DFT results

formula & symmetry & case & method & result & observed \\
\hline
Hf2CB & I41/amd & on the lattice of Hf2CN & LAK & density of states N(E) averaged over approximately E$_F$ ± 0.2 eV 0.292 states/eV per atom & - \\
pentacopper silicide & #189 & -2% uniaxial strain along [11-20] & r²SCAN & average strain perpendicular to the loading direction 0.866 % & - \\
LiNbO3-type lithium tantalate & - & +4.5% biaxial strain in the (0001) plane, other dimensions held & DD-r2SCANH & theoretical band-gap energy 5.7 eV & unstrained LiTaO3 (R3c): band gap = 4.64 eV (optical absorption edge) \\
Co$_4$NiPdY$_6$ & #139 & +2.4% uniaxial strain along [100] & PET-OMat-S (machine-learned potential) & strain energy per atom 3.075 meV/atom; applied uniaxial stress (σ > 0 for tension) 2.117 GPa & - \\
Al$_2$AsGaInSb$_3$ & #38 & - & PET-MAD-S 1.6 (machine-learned potential) & bulk modulus K 50 GPa & - \\
AgYZn$_4$ & #216 & on the lattice of YPd4Ag & MS2 & density of states N(E) averaged over approximately E$_F$ ± 0.2 eV 0.506 states/eV per atom & - \\
InKS & #62 & - & HSE06 & theoretical band-gap energy 0.0 eV & - \\
InLuSe$_2$ & #160 & +0.5% biaxial strain in the (0001) plane & HISS & theoretical smallest valence-to-conduction band gap at the same k-point 2.420 eV; strain energy per atom 0.354 meV/atom; average in-plane normal stress (+ tensile, − compressive) 0.408 GPa & - \\